How well do first-principles methods describe Sr2YNbO6 (P21/c)?

Band gap: lab: 3.9 eV (powder, diffuse reflectance) | calculated: DFT-r2SCAN 3.84 eV; B3LYP 5.20 eV; DFT-HSE06 4.89 eV; r2SCAN+D4 3.86 eV; PBE0 5.70 eV; GW (G0W0 from r2SCAN) 5.42 eV; r2SCAN+rVV10 3.85 eV; DFT (LDA) 3.41 eV; DFT-PBE 3.35 eV; r2SCAN+D3 3.86 eV; r2SCAN0 6.07 eV; r2SCANh 4.72 eV; DFT-PBEsol 3.38 eV; revPBE 3.33 eV
Static dielectric constant: lab: 32 (ceramic, microwave frequency) | calculated: r2SCAN+D4 29.9; r2SCAN+D3 29.3; DFT-PBEsol 32.6; DFT-PBE 37.4; DFT-r2SCAN 30.7; revPBE+D3 33.6; PBE0 31.6; HSEsol 28.8; PBE+D3 33.2; r2SCANh 29.6; DFT (LDA) 29.1; DFT-HSE06 31.9; r2SCAN+rVV10 28.9; HSE06+D3 27.6
Volume: lab: 14.05 Å³/atom (293 K, diffraction) | calculated: DFT-HSE06 13.99 Å³/atom; DFT-PBEsol 13.85 Å³/atom; RPBE 14.74 Å³/atom; DFT-PBE 14.35 Å³/atom; r2SCAN+D4 14 Å³/atom; DFT (LDA) 13.47 Å³/atom; PBE0 13.99 Å³/atom; revPBE 14.63 Å³/atom; HSE06+D3 13.63 Å³/atom; HSEsol 13.66 Å³/atom; r2SCANh 14 Å³/atom; DFT-r2SCAN 14.09 Å³/atom; revPBE+D3 14.09 Å³/atom; B3LYP 14.36 Å³/atom